DFT results

MgBePb2As4 (I-4, No. 82) by HSE06 -> theoretical E_g 0.36 eV
ZrTiPdIn (P4mm, No. 99) by WC -> density of states N(E) averaged over approximately E_F ± 0.2 eV 0.986 states/eV per atom
Y5Zn (P4/mmm, No. 123) by PBEsol -> ΔH_f -0.10 eV atom⁻¹
wurtz-stannite Cu2ZnSiS4, uniaxially strained by +0.75% along [001] by PBEsol -> lowest optical phonon frequency at Γ (imaginary shown as negative) 64.22 cm-1, average high-frequency dielectric constant 7.703, long-wavelength refractive index n_∞ averaged over polarisation directions 2.775
Hf2RuZn (P4/mmm, No. 123) by PET-OMat-S (machine-learned potential) -> lowest optical phonon frequency at Γ (imaginary shown as negative) 87.06 cm-1
ScZrRuCu (F-43m, No. 216) by r2SCAN -> density of states N(E) averaged over approximately E_F ± 0.2 eV 0.587 states/eV per atom, direction-averaged Drude plasma frequency 4.591 eV, directionally averaged resistivity–mean free path product 11.66 10⁻¹⁶ Ω m²
Ga4AlN5 (I-4m2), at 4 GPa by r2SCAN (remark: without LO-TO splitting) -> highest-frequency Γ mode without LO–TO splitting 800 cm-1
MgAg2GeS4 (I-42m, No. 121) by vdW-DF2 -> ΔH_f -0.72 eV atom⁻¹
Mg4ZnHgO6 (C2/m, No. 12) by PBEsol (remark: doubtful) -> harmonic mean of the directional hole effective masses 1.326 m_e
TaAuNi2 (I4/mmm, No. 139) by MACE-MPA-0 (machine-learned potential) -> ΔH_f -0.18 eV atom⁻¹
Ti4Co3Cu (Pmmm) by PET-OMat-S (machine-learned potential) -> compression modulus 150 GPa
CrCoPt2 (P4/mmm, No. 123) by MS-PBEl -> volume per atom 13.6 Å^3/atom [experimental value: volume = 13.66 Å³/atom (diffraction)]